Computed values

Formula, Symmetry, Case, Method, Theoretical band gap [eV], expt.
AlGaIn₂Se₆, R3, -, r2SCAN, 0.2, -
zinc-blende InP, F-43m, "+2% biaxial strain in the (001) plane, other dimensions held", HSE06@PBE, 0.8, "unstrained InP (sphalerite, F-43m): band gap = 1.35 eV (at Γ)"
ordered W₀.₇₅Mo₀.₂₅S₂, P6̄m2, -, B3LYP, 1.8, "W0.75Mo0.25S2 (alloy, P63/mmc): band gap = 2.27 eV (1 layer, 300 K, scanning tunnelling spectroscopy)"
InCsCl₄, P4₂/nmc, -, LAK, 4.5, -
ZrHfSrBaO₆, P2/m, 4 GPa, LDA, 3.3, -
GeZrCSn, P3m1, -, r2SCAN, 0.0, -
Cd₄SSeTe₂, Pm, -, PBE, 0.6, -
ZnSe, F-43m, on the lattice of ZnS, r²SCANh, 3.3, "unstrained ZnSe (wurtzite, P63mc): band gap = 2.8 eV"